GGA-PBEsol predicts that Hg4MgSTe4 in Imm2, No. 44 has a volume of 32.0 Å³/atom.

GGA-PBEsol gives Lu3NbO7 in Cmcm a volume of 12.4 Å³/atom.

GGA-PBEsol predicts that PtK2Sb2 in Cmcm, No. 63 has a volume of 31.9 Å³/atom.

GGA-PBEsol predicts that InGa3Sc2N6 in R3 has a volume of 13.0 Å³/atom.

MS1 gives Sc4P3Se in Pm-3m, No. 221 a volume of 19.4 Å³/atom.

r2SCAN-L predicts that SnHfSe2Te2 in C2/m, No. 12 (remark: doubtful: it relaxed to a cell whose proportions differ from the given one's by over 8%) has a volume of 31.4 Å³/atom.

r²SCAN predicts that HfTiMo2N2 in Imma has a volume of 12.5 Å³/atom.

GGA-PBEsol predicts that MnWTa2 in P4/mmm, No. 123 has a volume of 15.3 Å³/atom.

Stillinger-Weber (force field) predicts that Hg2Zn2SeTe3 in Cm, No. 8 has a volume of 29.6 Å³/atom.

r²SCAN predicts that Sc4InBiN2 in P-6m2 has a volume of 17.4 Å³/atom.

r²SCAN predicts that CdCs2GeSO3 in P1, No. 1 has a volume of 22.7 Å³/atom.

PET-OMAD-S (machine-learned potential) predicts that Ta2MoWSi2C6 in Cm has a volume of 12.3 Å³/atom.

GGA-PBEsol predicts that Al4Co2Ru3Ta in Amm2, No. 38 has a volume of 13.1 Å³/atom.

GGA-PBEsol predicts that Ba6Na2PN in P-3m1, No. 164 has a volume of 45.9 Å³/atom.

r²SCAN gives GaBN2 in P3m1 a volume of 8.6 Å³/atom.

r²SCAN gives NiMo4W in P-1, No. 2 a volume of 15.0 Å³/atom.

r²SCAN predicts that Hg4Pd3Zr in I4/mmm, No. 139 has a volume of 18.9 Å³/atom.

GGA-PBEsol gives Al3CoPtRu in P4mm, No. 99 a volume of 12.9 Å³/atom.

GGA-PBEsol gives MgCa3B16 in Pm, No. 6 a volume of 9.5 Å³/atom.

PET-OMat-S (machine-learned potential) gives Rb3TiCl6 in R-3 a volume of 33.4 Å³/atom.

r²SCAN gives CsO4I in I41/amd, No. 141 a volume of 22.0 Å³/atom. In the lab, CsO4I (Pnma) shows a volume of 21.20 Å³/atom (diffraction).

GGA-PBEsol predicts that AlV8 in I4/mmm, No. 139 has a volume of 13.3 Å³/atom.

GGA-PBEsol predicts that Ni3Ge2 in Pmma, No. 51 has a volume of 12.4 Å³/atom.

r²SCAN predicts that Cr12Fe2Ru in I4/m has a volume of 11.5 Å³/atom.